Crystal  Symmetry  Case  experiment  Functional  Volume [Å³ per atom]
triclinic Tl$_{2}$SnSe$_{3}$ (thallium tin selenide)  P$\bar{1}$  -  Tl2SnSe3 (Pnma): volume = 29.10 Å³/atom (diffraction)  GGA-PBEsol  29
monoclinic Ta$_{3}$VO$_{10}$ (tantalum vanadium oxide)  Pm  -  -  PET-MAD-S 1.6 (machine-learned potential)  13
K3Sb2Cl9  P321  +1.5% biaxial strain in the (0001) plane  -  GGA-PBEsol  33
monoclinic HfZrNb$_{2}$N$_{4}$ (hafnium zirconium niobium nitride)  P2/m  -  -  GGA-PBE  11
SnPbSe2  P4/mmm  -  -  PW91  29
cubic Na$_{4}$BrCl$_{3}$  Pm$\bar{3}$m  -  -  GGA-PBEsol  23
PdCd3  Pm-3m  -  -  PET-OMat-S (machine-learned potential)  19
trigonal GeTaCSn  P3m1  -  -  GGA-PBEsol  18
orthorhombic SnSiO$_{4}$  Cmmm  -1% biaxial strain in the (001) plane  -  DFT-LDA  9
MoSeTe  P63mc  -  -  PET-OMat-S+D3(BJ) (machine-learned potential)  22
tetragonal Zn$_{3}$SeTe$_{2}$  I$\bar{4}$m2  -  -  MACE-MPA-0 (machine-learned potential)  28
Ge2As2Te5  P-3m1  -2% biaxial strain in the (0001) plane  -  rev-vdW-DF2  27